Computed values

AuGaI4 (I-4)
functional: optB86b-vdW
volume: 37.3 Å³ per atom

Cd2Zn2TeSe3 (C2)
functional: r2SCAN+rVV10
volume: 26.6 Å³ per atom

CoSn (P213)
functional: r²SCAN
volume: 15.9 Å³ per atom

CaF2 (Fm-3m)
functional: r²SCAN
volume: 13.4 Å³ per atom
lab value: volume 13.59 Å³/atom (diffraction)

Sr3AsP2 (P-62m)
functional: r²SCAN
volume: 29.4 Å³ per atom

Ba3Ni2O6 (I4/mmm)
functional: r²SCAN
volume: 14.9 Å³ per atom

CrTi2O5 (P-1)
functional: r2SCAN+U
volume: 10.6 Å³ per atom
lab value: CrTi2O5 (C2/c): volume 10.37 Å³/atom (diffraction)

Ta6Fe7 (R-3m)
functional: r²SCAN
volume: 14.3 Å³ per atom